Simulation summary

EAM (force field) gives rhombohedral gold (R$\bar{3}$m) a volume of 16.8 Å³/atom. As measured, Au (Fm-3m) has a volume of 16.88 Å³/atom (293 K, diffraction). SCAN+rVV10 predicts that La2SeSAt2 (Cm) has a volume of 37.5 Å³/atom.